First-principles data

| Crystal | Symmetry | Case | Functional | Remark | net spin moment [Bohr magnetons per atom] | measured |
|---|---|---|---|---|---|---|
| Mn3FeP4 | Pm | +1.5% biaxial strain in the (010) plane, other dimensions held | PBE | - | 0.6 | - |
| SrBeTiPb2 | P4/nmm, #129 | - | PBE | doubtful | 0.3 | - |
| Pb2RuNbO6 | P4/mmm, #123 | cell parameters taken from Ba2RuNbO6 | PW91 | - | 0.1 | - |
| L10 NiFe | P4/mmm, #123 | uniaxial strain ε = +1% along [001] | revPBE | - | 1.7 | unstrained NiFe (alloy, Fm-3m): saturation moment per atom 1.64 μB (magnetic induction) |
| MoVS2Se2 | P-6m2, #187 | +0.75% (0001) biaxial strain | LDA | - | 0.1 | - |
| Eu2PdGa10 | I4/mmm | - | PBE+U | - | 0.0 | - |
| Ba3CrTaO7 | I4mm, #107 | - | PBE+U | - | 0.0 | - |
| Cu2SnF6 | P-31m, #162 | - | PBE+D3 | - | 0.0 | - |
| MnFeCo3Pd3 | P4mm | - | AM05 | - | 1.5 | - |
| Sr2ZrRuO6 | I4/m | -2% biaxial strain in the (001) plane | LDA | - | 0.2 | - |
| CsB2VO6 | Pmn21, #31 | - | r2SCAN | - | 0.0 | - |
| FeCl2 | R-3m, #166 | +1.5% (0001) biaxial strain | vdW-DF2 | - | 1.3 | unstrained FeCl2 (R-3m): saturation moment per atom 1.467 μB (single crystal, in a saturating field, 4.2 K, saturation magnetisation above the metamagnetic transition) |
| Ba2Mn3As2O2 | I-4m2, #119 | uniaxial strain ε = -2% along [110] | HSE06 | - | 0.5 | - |
| YNiGa | Pnma, #62 | - | PBE | - | 0.0 | - |
| CoVO2F4 | P31, #144 | - | r2SCAN | - | 0.2 | - |
| Ru3HgC | Pm-3m, #221 | uniaxial strain ε = -2% along [110] | PBE | doubtful | 0.1 | - |
| Ca2LaRuO6 | R-3 | on the lattice of Ba2LaRuO6 | r2SCAN | - | 0.3 | - |
| MnTi2O4 | Imm2, #44 | - | LDA | - | 0.1 | - |
| V2GeO4F2 | Pnma, #62 | +2% biaxial strain parallel to (100), zero out-of-plane strain | HSE06 | - | 0.4 | - |
| MoMnO4 | Cmmm, #65 | - | r2SCAN | - | 0.7 | - |
| NiCuAl | F-43m, #216 | cell parameters taken from PtCuAl | LDA | - | 0.0 | - |
| Co6Pd | C2/m, #12 | -2% (100) biaxial strain | WC | - | 1.5 | - |
| MnFePd3Ni3 | P-4m2, #115 | uniaxial strain ε = +0.5% along [110] | PBE | - | 1.2 | - |
| Co2RuNi | P-6m2 | - | LAK | not the ground state | 1.4 | - |